TASK predicts that neutral fluorine in an interstitial position in rhombohedral CaO<sub>4</sub>U (24 atoms per supercell) has a calculated maximum gap around the Fermi energy of 2.482 eV and a calculated ε(lowest unoccupied) − ε(highest occupied) of 0.000 eV.
In the lab, bulk SiP2 (Pnma) shows an optical gap of 2.06 eV (5.5 K, A-exciton photoluminescence). r2SCAN+D3(BJ) predicts that a sheet of orthorhombic SiP2 in Pnma (1 layer) has a calculated band gap E<sub>g</sub> of 1.73 eV.
DFT-PBEsol gives clinopyroxene CaFeGe<sub>2</sub>O<sub>6</sub>(001) (5.2 Å slab) a net magnetic moment μ of 0.40 μ_B/atom.
r2SCAN+rVV10 gives N substituting for S (site 4 of 6) in ZrSn4S6Se4 in P3m1 (1 in 18) a total spin magnetic moment of the cell of 1 Bohr magnetons and a largest single-site spin moment (m<sub>max</sub>) of 0.775 Bohr magnetons.
DFT-HSE06 gives AsBaCaCdP(100) in Cmc2<sub>1</sub>, No. 36 (8.7 Å slab) a calculated band gap E<sub>g</sub> of 1.33 eV.
vdW-DF3-opt2 gives neutral antisite silver on the tellurium sublattice (site 1 of 2) in AgLa<sub>5</sub>Te<sub>8</sub> in I-4, No. 82 (28 atoms per supercell, pure elements as reference) (remark: doubtful: it includes the strain energy of another functional's geometry) a ΔE<sub>f</sub> of 2.41 eV.
DFT-PBEsol predicts that the (010) surface of Cr2NiB2 in Immm (10.8 Å film) has a density of states within about 0.2 eV of the Fermi energy of 0.657 states/eV per atom.
DFT-r2SCAN predicts that NbSnZr(001) in I4/mmm, No. 139 (15.4 Å slab) has an average distance from each atom to its closest neighbor of 2.874 Å, a film thickness t from the outermost nuclear positions of 12.43 Å and a separation of the closest pair of atoms of 2.860 Å.